{"formula": "Mg₄CdO₅", "sg": "No. 12", "case": "on the lattice of Mg4ZnO5", "xc": "DFT-HSE06", "computed E_g (direct) [eV]": 5.485}
{"formula": "H4NF", "sg": "P63mc", "xc": "DFT-PBEsol", "Voigt–Reuss–Hill shear modulus [GPa]": 6.01, "Hill-averaged Young's modulus [GPa]": 17.03, "elastic modulus C11 [GPa]": 43.03, "elastic modulus C12 [GPa]": 31.22, "elastic modulus C13 [GPa]": 28.55}
{"formula": "BaLaNO", "sg": "No. 160", "xc": "DFT-PBEsol", "remark": "doubtful", "total (electronic + ionic) dielectric constant": 80.7}
{"formula": "Na₂Li₂PtO₄", "sg": "No. 12", "xc": "mBEEF", "remark": "doubtful: the cell isn't fully relaxed", "formation enthalpy [eV/atom]": -1.60}
{"formula": "2H-stannic sulfide", "case": "at 4.5 GPa", "xc": "rev-vdW-DF2", "lowest zone-centre optic mode frequency (negative when imaginary) [1/cm]": 207.7, "directionally averaged lattice thermal conductivity κ_L at 300 K [W/m-K]": 10.93, "lattice thermal conductivity κ_⊥ (normal to c) at 300 K [W/m-K]": 14.13, "directionally averaged lattice thermal conductivity at 300 K without isotope scattering [W/m-K]": 11.30, "experimental value": "SnS2 (P-3m1): thermal conductivity 3.45 W/(m K) (nanostructure, 16 nm, in the basal plane, 295 K, microfabricated thermoelectric measurement platform)"}
{"formula": "Ga2O3", "sg": "Ia-3", "xc": "HSE06+BSE", "n at 589 nm including e–h interaction": 1.953, "experimental value": "Ga2O3 (C2/m): refractive index 1.92 (at 589 nm)"}
{"formula": "Mg3N2", "sg": "P63/mmc", "case": "+3% biaxial strain in the (0001) plane", "xc": "DFT-PBEsol", "remark": "without LO-TO splitting", "ω_max(Γ) [1/cm]": 699}
{"formula": "RhAl₃", "sg": "No. 221", "xc": "DFT-r2SCAN", "electronic density of states near the Fermi level (within about 0.2 eV) [states/eV per atom]": 0.268, "mean Fermi speed [10⁵ m/s]": 6.695}
{"formula": "Hf₂H₄SeS₃", "sg": "No. 8", "xc": "rVV10", "mean atomic volume [Å³ per atom]": 19.6}
{"formula": "Mo3N2", "sg": "R-3m", "xc": "DFT-HSE06", "electronic density of states near the Fermi level (within about 0.2 eV) [states/eV per atom]": 0.406}
{"formula": "Rh₂AgIn₃", "sg": "No. 123", "xc": "DFT-PBEsol", "lowest zone-centre optic mode frequency (negative when imaginary) [1/cm]": 59.32, "ab-plane electron-phonon resistivity at 300 K [uOhm cm]": 20.13, "c-axis electron-phonon resistivity at 300 K [uOhm cm]": 15.64, "EPC constant λ": 0.401, "electron mean free path λ (300 K) [nm]": 8.530}
{"formula": "Y₂ScInN₄", "sg": "No. 65", "case": "at 2.5 GPa", "xc": "DFT-r2SCAN", "longest Y bond length in the first coordination shell [Å]": 2.371, "(V − V_0)/V_0 [%]": -1.350}
{"formula": "Mg₂ZnAsClI₂", "sg": "No. 6", "xc": "DFT-PBEsol", "computed energy band gap [eV]": 1.72}
{"formula": "CsZnSb", "sg": "P63/mmc", "xc": "DFT-r2SCAN", "remark": "doubtful", "lattice thermal conductivity κ_L along c at 300 K [W/m-K]": 1.260}
{"formula": "wurtzite magnesium selenide", "sg": "No. 186", "case": "+0.75% biaxial strain in the (11-20) plane", "xc": "DFT-r2SCAN", "computed E_g (direct) [eV]": 3.337, "experimental value": "unstrained MgSe (zinc blende, F-43m): band gap 4.05 eV (300 K)"}
{"formula": "Pt₄Mg₃In₅", "sg": "No. 215", "xc": "DFT-r2SCAN", "mean atomic volume [Å³ per atom]": 21.3}
{"formula": "NiSi2", "sg": "Cmce", "xc": "DFT-PBEsol", "electronic density of states near the Fermi level (within about 0.4 eV) [states/eV per atom]": 0.308}
{"formula": "WMoRuPt", "sg": "No. 47", "xc": "DFT-r2SCAN", "electrical resistivity at 300 K [uOhm cm]": 12.3}
{"formula": "MgCd₂ZnSe₄", "sg": "No. 6", "xc": "evGW@r2SCAN", "computed energy band gap [eV]": 2.55}
{"formula": "CaAl2GaSi", "sg": "I4mm", "xc": "LDA+U", "mean atomic volume [Å³ per atom]": 18.5}
{"formula": "TiAuGa₂", "sg": "No. 123", "xc": "DFT-HSE06", "electronic density of states near the Fermi level (within about 0.2 eV) [states/eV per atom]": 0.371, "mean Fermi speed [10⁵ m/s]": 6.267, "Voigt–Reuss–Hill shear modulus [GPa]": 50.76, "Hill-averaged Young's modulus [GPa]": 134.7, "elastic modulus C11 [GPa]": 185.2, "elastic modulus C12 [GPa]": 113.2}
{"formula": "Tl₃Ga₃S₃Te₂Se", "sg": "No. 157", "xc": "DFT (LDA)", "lowest zone-centre optic mode frequency (negative when imaginary) [1/cm]": 37.54}
{"formula": "TaPt₂Se₄STe", "sg": "No. 8", "xc": "DFT (LDA)", "remark": "doubtful: it includes the strain energy of another functional's geometry", "mixing enthalpy with respect to Cm TaPt₂Se₅Te and Cm TaPt₂S₅Te [meV/atom]": 1.552}
{"formula": "B20 PtAl", "sg": "No. 198", "xc": "r2SCAN-L", "electronic density of states near the Fermi level (within about 0.2 eV) [states/eV per atom]": 0.234}